Crystal; Space group; System; Functional; Remark; Result; experiment
Zr3GeO8; I-42m; -; r2SCAN+rVV10; -; magnetic moment per atom 0.00 μB/atom; -
orthorhombic HfReTa; Imma; -; r²SCAN; -; "volumetric mass density 16.39 g/cm³; E_hull (compound itself excluded from the hull) -40 meV per atom; atomisation energy per atom 7.68 eV atom⁻¹; total density of states (TDOS) at EF 0.39 per eV per atom"; -
tetragonal Ag4Se4Zr; I-42m; -; HSEsol; -; V/N 25.3 Å³ per atom; -
rhombohedral BrOTb; R-3m; (0001) facet; band alignment (HSE06, as a correction to r2SCAN+rVV10); 4f levels left out; "minimum band offset relative to GaAs (HSE06) -0.68 eV; HSE06 valence band offset (hole barrier) from GaAs at the most stable surface 2.83 eV; conduction-band discontinuity with respect to GaAs (HSE06 hybrid functional, lowest-energy surface) -0.68 eV"; -
kotulskite (palladium monotelluride); -; Ru at infinite dilution; r²SCAN; -; "solution energy of Ru on the Pd site 0.20 eV; ΔH_sol(Ru on Pd site) at saturation 0.89 eV; Ru_Pd defect relaxation volume ΔV_rel -4.1 Å3"; -
NaTl-type GaLi; -; -; r²SCAN; -; "G 44 GPa; modulus of elasticity in tension 103 GPa"; -
KLi3Al4Se6; C2/m; (001) surface; r2SCAN+rVV10; -; VBM depth below vacuum 4.10 eV; -
rhombohedral Ir3NiPr2; R-3m; -; r²SCAN; -; V/N 18.2 Å³ per atom; -
La2SnSe5; Pbam; -; HSE; -; computed Eg 0.00 eV; La2SnSe5 (phase not stated): optical gap 1.65 eV
ScTi2N2; Immm; (001) surface; r²SCAN; -; γ_surf 2.06 J/m2; -
monoclinic dysprosium orthoniobate; -; -; HSE; 4f levels left out; computed Eg 5.27 eV; optical gap 4.93 eV (from a fit with excitons, not a Tauc plot, at room temperature, by diffuse reflectance, on a powder)
SrBi5O9; P1; -; r2SCAN+rVV10; -; "E_exf 31.3 meV Å⁻²; exfoliation energy per unit area without the van der Waals term 12.76 meV Å⁻²"; -